VGe2Bi (R3m, #160) | PBEsol | magnetic moment: 0.38 μB per atom
manganese tin oxide (MnSn9O20) (C2/m, #12) | PBE+U | magnetic moment: 0.10 μB per atom
ruthenium aluminum oxide (Ru2AlO4) (Fd-3m, #227), in the unit cell of Fe2AlO4 | AM05 | magnetic moment: 0.15 μB per atom
Nb-Co-Cu compound NbCoCu (Imma, #74) | r²SCAN | magnetic moment: 0.74 μB per atom
barium tin manganese oxide (Ba2SnMnO6) (P4/mmm, #123) | AM05 (remark: not the ground state) | magnetic moment: 0.30 μB per atom
Co-Fe compound CoFe (Cmmm, #65), uniaxially strained by -1% along [001] | vdW-DF | magnetic moment: 2.13 μB per atom; vs experimental value: unstrained CoFe (Pm-3m): saturation moment per atom 2.5 μB (0 K)
wurtzite MnN | WC | magnetic moment: 0.62 μB per atom
iron palladium nitride (Fe3PdN) (Pm-3m, #221), +2.4% biaxial strain parallel to (001), zero out-of-plane strain | PBE | magnetic moment: 1.68 μB per atom
iron nitride (Fe4N) (Pm-3m, #221) | r²SCAN | magnetic moment: 2.12 μB per atom; vs experimental value: saturation moment per atom 1.772 μB (powder, magnetization)
Fe-Ni compound Fe2Ni3 (R-3m, #166), -0.75% (0001) biaxial strain | PBEsol | magnetic moment: 1.32 μB per atom; vs experimental value: unstrained Fe0.4Ni0.6 (alloy, Fm-3m): saturation moment per atom 1.5 μB (magnetisation)
magnesium vanadium nitride (Mg4VN4) (P-43m, #215), FM ordering | LDA | magnetic moment: 0.11 μB per atom
MnFePt6 (P4/mmm), +0.8% biaxial strain in the (100) plane | PBEsol | magnetic moment: 1.10 μB per atom
nickel manganese tin oxide (NiMn2SnO6) (R3, #146), -1.5% (0001) biaxial strain | MS2 | magnetic moment: 0.60 μB per atom
magnesium cobalt platinum carbide (Mg2Co3Pt3C2) (P-4m2, #115) | LAK | magnetic moment: 0.54 μB per atom
ordered MnS0.5Te0.5 (R-3m, #166), uniaxially strained by +1.2% along [0001] | PBEsol | magnetic moment: 0.00 μB per atom
FeCoB2 (P21/m), +1.5% uniaxial strain along [010] | PBE | magnetic moment: 0.26 μB per atom
strontium vanadium manganese oxide (Sr5V3Mn2O15) (P-3m1, #164) | PBE+U | magnetic moment: 0.36 μB per atom
Fe-Co-Mn compound FeCo2Mn (C2/m, #12) | WC | magnetic moment: 2.00 μB per atom
SrMnBi2 (I-4m2), +2.25% uniaxial strain along [110] | PBE | magnetic moment: 0.00 μB per atom
Fe2GaB2 (Cmmm) | LDA (VWN) | magnetic moment: 0.49 μB per atom
Cs2TlFeF6 (Fm-3m) | HSE06 | magnetic moment: 0.50 μB per atom
CrGeTe3 (R-3, #148) | LDA | magnetic moment: 0.60 μB per atom; vs experimental value: net moment 0.6 μB/atom (roughly, at 2 K, by SQUID magnetometry, on a single crystal)
HfVO4 (P21), +3% biaxial strain in the (010) plane | PBEsol | magnetic moment: 0.17 μB per atom
Co-Ag compound CoAg (P-6m2, #187) | PBE | magnetic moment: 0.86 μB per atom
Ti3VO8 (C222), -2% uniaxial strain along [100] | PBE | magnetic moment: 0.08 μB per atom
CsCrW2O8 (Pccm) | r²SCAN | magnetic moment: 0.25 μB per atom
terbium nickel silicide (TbNiSi2) (Cmcm, #63), in the unit cell of LaNiSi2 | PBE | magnetic moment: 1.47 μB per atom
copper oxide (CuO2) (Fd-3m, #227), +2% biaxial strain parallel to (001), zero out-of-plane strain | PBEsol | magnetic moment: 0.00 μB per atom
Zn2Ge3Cu3O8 (P4mm) | LDA (remark: doubtful: it relaxed to a cell whose proportions differ from the given one's by over 8%) | magnetic moment: 0.00 μB per atom
cobalt oxide (CoO) (I-4m2, #119) | SCAN | magnetic moment: 0.00 μB per atom
Co-Pt-Al compound CoPt2Al (R3m, #160), in the unit cell of CoPt2Ni | rSCAN | magnetic moment: 0.46 μB per atom
Fe-Pt-Pd compound Fe3Pt2Pd3 (P-4m2, #115), in the unit cell of Fe3Pt2Ni3 | PBE | magnetic moment: 1.25 μB per atom